First-principles data

DFT-PBE predicts that Mo1 Nb1 Ru6 in P4/mmm has a theoretical electronic band gap of 0.00 eV. DFT-PBEsol gives C14 Laves phase TiFe2 in P63/mmc an enthalpy of formation of -0.32 eV per atom. In the lab, it shows a formation enthalpy of -87.4 kJ/mol (hexagonal, 298 K). LAK predicts that Re in Fm-3m has an electronic DOS in a window of about ±0.2 eV centered on the Fermi energy of 0.744 states/eV per atom, a Fermi velocity averaged over the Fermi surface of 7.782 10⁵ m/s, a direction-averaged ωp of 9.284 eV and a ρ × λ (directional average) of 4.949 10⁻¹⁶ Ω m². DFT-r2SCAN gives K1 La1 O4 Ti1 in P4/nmm (+1.6% biaxial strain in (001), no Poisson relaxation) (remark: doubtful) a mh* (harmonic average over directions) of 5.915 m_0. GFN1-xTB (tight binding) predicts that Hf1 O8 Ti3 in C2/m has a V/N of 9.7 Å3/atom. DFT-PBE predicts that Nb1 O5 Ta1 in Imma has an enthalpy of formation of -2.77 eV per atom. DFT-r2SCAN predicts that Al1 As2 Ga2 Sb1 in P3m1 (+1.5% [11-20] uniaxial strain) has an E_strain of 1.824 meV atom⁻¹ and a σ (uniaxial, tension positive) of 1.555 GPa. HSE06@PBE predicts that a two-dimensional crystal of Hf3 S4 Se2 has a VBM depth below vacuum of 6.32 eV. DFT-PBE predicts that O4 Y2 Zn1 in R3m ((11-20)-plane biaxial strain: -3%) (remark: doubtful) has a mh* (harmonic average over directions) of 2.132 m_0. DFT-r2SCAN predicts that alpha-Ti (pressure: 8 GPa) has a V/N of 16.3 Å3/atom. Experiment gives Ti (P63/mmc) at ambient pressure a volume of 17.64 Å³/atom (diffraction). DFT-PBEsol predicts that Cd1 Pb3 Te4 in P4/mmm has a V/N of 31.9 Å3/atom. optB86b-vdW gives Ti3W3Al2C4 in P3m1 an enthalpy of formation of -0.55 eV per atom. HSE06@PBE predicts that Rb4 Se4 Zr1 in P-43m ((110)-plane biaxial strain: -2%) has a theoretical electronic band gap of 3.69 eV. DFT-PBE gives Sr2PtSO6 in I4/m an enthalpy of formation of -1.52 eV per atom. DFT-PBE gives Co2 Si2 Ti1 V1 in Pmn21 ((001)-plane biaxial strain: -1.5%) a V/N of 12.3 Å3/atom. PET-OMat-S (machine-learned potential) predicts that Bi7 Pt4 Sb1 in R3 ((0001)-plane biaxial strain: +0.8%) has a V/N of 26.4 Å3/atom. DFT-r2SCAN gives S4 Se4 Sn2 W1 Zr1 in C2/m ((100)-plane biaxial strain: +1.5%) an a of 12.85 Å, a b-axis lattice constant of 7.879 Å, a unit-cell edge length c of 7.346 Å, a mass per unit volume of 5.135 g cm⁻³, a mean nearest-neighbour (NN) spacing of 2.538 Å and a minimum first-shell coordination distance d_min of Zr of 2.604 Å. rVV10 predicts that Re1 Te4 V1 in P-6m2 (pressure: 3 GPa) (remark: doubtful) has a DOS at the Fermi level of 0.762 states/eV per atom. DFT-PBE predicts that WHfO4 in Cmmm has an electronic DOS in a window of about ±0.2 eV centered on the Fermi energy of 0.749 states/eV per atom. GFN1-xTB (tight binding) predicts that Bi5 Sb1 Te6 in P3m1 ((0001)-plane biaxial strain: -0.75%) has an E_strain of 0.608 meV atom⁻¹ and a half-trace of the in-plane stress tensor (compression negative) of -0.444 GPa. vdW-DF-C09 predicts that K1 La1 Nb1 O6 Zr1 in F-43m (pressure: 2.5 GPa) has an electronic DOS in a window of about ±0.2 eV centered on the Fermi energy of 0.242 states/eV per atom. PET-OMAD-S (machine-learned potential) predicts that InAlSe3 in P63/mmc (remark: without LO-TO splitting) has a highest-frequency Γ mode without LO–TO splitting of 361 1/cm. PBE+U gives B2 Gd3 Ni11 Pd2 in Cmmm an a of 5.140 Å, a b-axis lattice constant of 8.628 Å and a unit-cell edge length c of 11.03 Å. WC predicts that Ba1 Cu3 O4 in Cmmm has an electronic DOS in a window of about ±0.2 eV centered on the Fermi energy of 0.375 states/eV per atom.